Lu2Sn2O7 (Fd-3m) was studied in r2SCAN meta-GGA, where its bulk modulus equals 192 GPa. Within r2SCAN+rVV10, MgZn2-type YRe2 is found to have a bulk modulus of 219 GPa. Within r2SCAN+rVV10, ZrBi (Cmcm) is found to have a bulk modulus of 93 GPa. FeB-type NdPt was studied in r2SCAN meta-GGA, where its bulk modulus equals 101 GPa. Within r2SCAN+rVV10, Rb3I2Br (Immm) is found to have a bulk modulus of 13 GPa. Within r2SCAN meta-GGA, SrPbO3 (P-1) is found to have a bulk modulus of 65 GPa. Y3Rh5Ga2 (R-3m) was studied in r2SCAN meta-GGA, where its bulk modulus equals 147 GPa. Within r2SCAN meta-GGA, Ta3O8 (Pmma) is found to have a bulk modulus of 190 GPa. Within r2SCAN meta-GGA, Rh3CuZn4 (I4/mmm) is found to have a bulk modulus of 179 GPa. CeIrZn2 (Cmcm) was studied in r2SCAN meta-GGA, where its bulk modulus equals 110 GPa. Ag3AuGa (Pnma) was studied in r2SCAN meta-GGA, where its bulk modulus equals 105 GPa. ZnTe was studied in r2SCAN meta-GGA, where its bulk modulus equals 50 GPa. In experiments on it, the bulk modulus is 51 GPa.